Computed values

## ordered ZnS0.5Se0.5 (space group P-4m2, #115)
PET-OMAD-S (machine-learned potential) results
shear modulus (Hill average): 30.70 GPa
Young's modulus (Hill average): 80.24 GPa
elastic constant C11: 119.9 GPa
elastic constant C12: 32.30 GPa
elastic constant C13: 56.35 GPa
elastic constant C33: 93.40 GPa

## BInSc3 (space group Pm-3m, #221), using the Sc3InN cell parameters
PET-OMat-S (machine-learned potential) results
shear modulus (Hill average): 61.66 GPa
Young's modulus (Hill average): 157.9 GPa
elastic constant C11: 222.8 GPa
elastic constant C12: 68.78 GPa
elastic constant C44: 53.13 GPa
Poisson's ratio (Hill average): 0.281

## Ti (space group Fm-3m)
EAM (force field) results
shear modulus (Hill average): 34.03 GPa
Young's modulus (Hill average): 91.54 GPa
elastic constant C11: 119.9 GPa
elastic constant C12: 87.83 GPa
elastic constant C44: 55.99 GPa
experiment: Ti (P63/mmc): shear modulus = 44 GPa; Ti (hcp, P63/mmc): Young's modulus = 116 GPa (293 K)

## In2LaN3 (space group P-3m1, #164)
PBEsol results
shear modulus (Hill average): 63.54 GPa
Young's modulus (Hill average): 167.2 GPa
elastic constant C11: 246.2 GPa
elastic constant C12: 110.6 GPa
elastic constant C13: 97.12 GPa

## pyrite-type CdSe2 (space group Pa-3)
WC results
shear modulus (Hill average): 20.63 GPa
Young's modulus (Hill average): 55.66 GPa
elastic constant C11: 86.62 GPa
elastic constant C12: 48.76 GPa
elastic constant C44: 21.85 GPa

## antifluorite lithium sulphide
PET-OMat-S (machine-learned potential) results
shear modulus (Hill average): 32.71 GPa
Young's modulus (Hill average): 77.34 GPa
elastic constant C11: 84.32 GPa
elastic constant C12: 18.68 GPa
elastic constant C44: 32.64 GPa

## B4 magnesia
r2SCAN results
shear modulus (Hill average): 47.41 GPa
Young's modulus (Hill average): 126.2 GPa
elastic constant C11: 209.7 GPa
elastic constant C12: 109.9 GPa
elastic constant C13: 103.7 GPa
experiment: MgO (Fm-3m): Young's modulus = 332 GPa (polycrystal); MgO (periclase, Fm-3m): shear modulus = 130.8 GPa (298 K)

## Re3S3Sb2 (space group P-62m, #189)
PET-OMAD-S (machine-learned potential) results
shear modulus (Hill average): 66.36 GPa
Young's modulus (Hill average): 174.2 GPa
elastic constant C11: 315.6 GPa
elastic constant C12: 180.0 GPa
elastic constant C13: 105.5 GPa
elastic constant C33: 145.7 GPa

## NbO8RhSr4 (space group C2/m, #12)
MACE-MPA-0 (machine-learned potential) results
shear modulus (Hill average): 59.34 GPa
Young's modulus (Hill average): 152.3 GPa

## B2NP (space group R3m, #160)
PET-MAD-S 1.6 (machine-learned potential) results
shear modulus (Hill average): 163.3 GPa
Young's modulus (Hill average): 395.3 GPa
elastic constant C11: 388.3 GPa
elastic constant C12: 134.8 GPa
elastic constant C13: 99.87 GPa
elastic constant C33: 631.1 GPa

## Co3Ge2SiW3 (space group P-62m, #189)
PET-OMat-S (machine-learned potential) results
shear modulus (Hill average): 108.3 GPa
Young's modulus (Hill average): 281.7 GPa
elastic constant C11: 369.0 GPa
elastic constant C12: 147.0 GPa
elastic constant C13: 185.3 GPa
elastic constant C33: 345.6 GPa

## Na3NbS4 (space group P-43m, #215)
SevenNet-l3i5 (machine-learned potential) results
shear modulus (Hill average): 2.09 GPa
Young's modulus (Hill average): 5.64 GPa
elastic constant C11: 16.82 GPa
elastic constant C12: 1.13 GPa
elastic constant C44: 0.47 GPa
Poisson's ratio (Hill average): 0.352

## GeSiTaTi (space group Pm, #6)
SevenNet-0 (machine-learned potential) results
shear modulus (Hill average): 46.35 GPa
Young's modulus (Hill average): 125.8 GPa

## K3NbO9Ta2 (space group P4/mmm, #123)
MACE-MPA-0 (machine-learned potential) results
shear modulus (Hill average): 108.8 GPa
Young's modulus (Hill average): 269.0 GPa
elastic constant C11: 362.1 GPa
elastic constant C12: 73.44 GPa
elastic constant C13: 72.92 GPa
elastic constant C33: 363.5 GPa

## wurtzite ZnO (space group P63mc)
PBE+D3(BJ) results
shear modulus (Hill average): 38.28 GPa
Young's modulus (Hill average): 105.1 GPa
elastic constant C11: 191.8 GPa
elastic constant C12: 117.9 GPa
elastic constant C13: 103.8 GPa
experiment: shear modulus = 44.2 GPa, Young's modulus = 129 GPa (approximate, value used for microwire), C11 = 209.7 GPa (zincite, single crystal, 298 K), C12 = 121.1 GPa (zincite, single crystal, 298 K), C13 = 104.6 GPa (single crystal)

## NbSi2Zr (space group Pmmm, #47)
PET-OMAD-S (machine-learned potential) results
shear modulus (Hill average): 51.80 GPa
Young's modulus (Hill average): 139.3 GPa
Poisson's ratio (Hill average): 0.345
longitudinal speed of sound in a polycrystal: 6.004 km/s
transverse speed of sound in a polycrystal: 2.923 km/s
elastic Debye temperature: 384.4 K

## fcc elemental iron
MACE-MPA-0 (machine-learned potential) results
remark: not the ground state
shear modulus (Hill average): 75.56 GPa
Young's modulus (Hill average): 162.2 GPa
elastic constant C11: 113.6 GPa
elastic constant C12: 38.16 GPa
elastic constant C44: 120.0 GPa
experiment: Young's modulus = 120 GPa (austenite (fcc), 1185 K, dynamic technique), C11 = 154 GPa (fcc, 1428 K), C12 = 122 GPa (fcc, 1428 K), C44 = 77 GPa (γ (fcc), single crystal, 1428 K, adiabatic, approximate); Fe (bcc, Im-3m): shear modulus = 81 GPa

## FePdNi2 (space group P4/mmm)
EAM (force field) results
shear modulus (Hill average): 52.35 GPa
Young's modulus (Hill average): 140.3 GPa
elastic constant C11: 182.4 GPa
elastic constant C12: 132.4 GPa
elastic constant C13: 127.2 GPa
elastic constant C33: 179.0 GPa

## PdRu (space group P4/mmm, #123)
PET-OMat-S (machine-learned potential) results
shear modulus (Hill average): 115.3 GPa
Young's modulus (Hill average): 295.1 GPa
elastic constant C11: 364.6 GPa
elastic constant C12: 147.4 GPa
elastic constant C13: 164.4 GPa
elastic constant C33: 324.4 GPa

## ordered Mg0.75Zn0.25O (space group Pm-3m, #221)
PBEsol+D3(BJ) results
shear modulus (Hill average): 119.4 GPa
Young's modulus (Hill average): 292.4 GPa
elastic constant C11: 315.8 GPa
elastic constant C12: 107.4 GPa
elastic constant C44: 130.8 GPa

## cubic barium titanium oxide (space group Pm-3m, #221)
PBEsol results
shear modulus (Hill average): 116.5 GPa
Young's modulus (Hill average): 287.1 GPa
elastic constant C11: 314.6 GPa
elastic constant C12: 110.4 GPa
elastic constant C44: 127.3 GPa
experiment: Young's modulus = 120 GPa (cubic, ceramic, above Tc), C11 = 214 GPa (cubic), C12 = 140 GPa (cubic), C44 = 108 GPa (cubic, single crystal, paraelectric phase); BaTiO3 (tetragonal, P4mm): shear modulus = 67 GPa (293 K, polycrystal average from single-crystal data)

## ordered CoP0.5As0.5 (space group P-6m2, #187)
PET-OMat-S (machine-learned potential) results
shear modulus (Hill average): 65.23 GPa
Young's modulus (Hill average): 174.5 GPa
elastic constant C11: 247.2 GPa
elastic constant C12: 159.1 GPa
elastic constant C13: 133.0 GPa
elastic constant C33: 268.1 GPa

## Ge2TaW (space group R-3m, #166)
PET-OMAD-S (machine-learned potential) results
shear modulus (Hill average): 33.61 GPa
Young's modulus (Hill average): 94.68 GPa
elastic constant C11: 220.8 GPa
elastic constant C12: 131.8 GPa
elastic constant C13: 167.6 GPa
elastic constant C33: 179.5 GPa

## Ge8NbV2W (space group Pmmm, #47)
PET-OMAD-S (machine-learned potential) results
shear modulus (Hill average): 109.2 GPa
Young's modulus (Hill average): 263.1 GPa

## ZB indium(III) phosphide
GFN1-xTB (tight binding) results
shear modulus (Hill average): 25.84 GPa
Young's modulus (Hill average): 68.79 GPa
elastic constant C11: 91.08 GPa
elastic constant C12: 56.28 GPa
elastic constant C44: 33.69 GPa
Poisson's ratio (Hill average): 0.331
experiment: shear modulus = 33 GPa, Young's modulus = 86 GPa, C11 = 102.2 GPa (zinc blende, 300 K), C12 = 56.1 GPa, C44 = 46 GPa (cubic ZnS structure), Poisson's ratio = 0.36

## TiWCu2 (space group P4mm)
EAM (force field) results
remark: doubtful: it relaxed to a cell whose proportions differ from the given one's by over 8%
shear modulus (Hill average): 64.69 GPa
Young's modulus (Hill average): 170.7 GPa
elastic constant C11: 221.3 GPa
elastic constant C12: 141.3 GPa
elastic constant C13: 131.4 GPa
elastic constant C33: 181.2 GPa

## ordered MgS0.25Se0.5Te0.25 (space group P3m1, #156)
PBEsol results
shear modulus (Hill average): 13.81 GPa
Young's modulus (Hill average): 37.63 GPa
elastic constant C11: 66.63 GPa
elastic constant C12: 38.20 GPa
elastic constant C13: 33.80 GPa

## ordered NaCl0.5Br0.5 (space group R-3m, #166), using the Ag2ClBr cell parameters
LDA results
shear modulus (Hill average): 19.65 GPa
Young's modulus (Hill average): 51.09 GPa
elastic constant C11: 67.63 GPa
elastic constant C12: 25.64 GPa
elastic constant C13: 34.89 GPa

## GePdPtSi (space group P4mm, #99)
PET-OMat-S (machine-learned potential) results
shear modulus (Hill average): 43.17 GPa
Young's modulus (Hill average): 117.8 GPa
elastic constant C11: 155.6 GPa
elastic constant C12: 133.2 GPa
elastic constant C13: 113.6 GPa
elastic constant C33: 313.1 GPa

## CuAu-ordered InGaSb2 (space group P-4m2)
SevenNet-0 (machine-learned potential) results
shear modulus (Hill average): 13.03 GPa
Young's modulus (Hill average): 34.98 GPa
elastic constant C11: 52.39 GPa
elastic constant C12: 25.42 GPa
elastic constant C13: 30.78 GPa
elastic constant C33: 53.32 GPa

## CdS (cadmium(II) sulfide) (space group P6_3mc, #186), using the CdSe cell parameters
PBE results
shear modulus (Hill average): 18.00 GPa
Young's modulus (Hill average): 44.25 GPa
elastic constant C11: 53.02 GPa
elastic constant C12: 17.16 GPa
elastic constant C13: 12.14 GPa
experiment: unstrained CdS (P63mc): shear modulus = 15 GPa, Young's modulus = 45 GPa, C13 = 47.9 GPa; unstrained CdS (greenockite, P63mc): C11 = 88.4 GPa (single crystal); unstrained CdS (wurtzite, P63mc): C12 = 58.1 GPa (300 K)

## HfN3TiZr (space group C2/m, #12)
PET-OMat-S (machine-learned potential) results
shear modulus (Hill average): 134.9 GPa
Young's modulus (Hill average): 340.1 GPa
Poisson's ratio (Hill average): 0.260
longitudinal speed of sound in a polycrystal: 6.844 km/s
transverse speed of sound in a polycrystal: 3.896 km/s
elastic Debye temperature: 576.3 K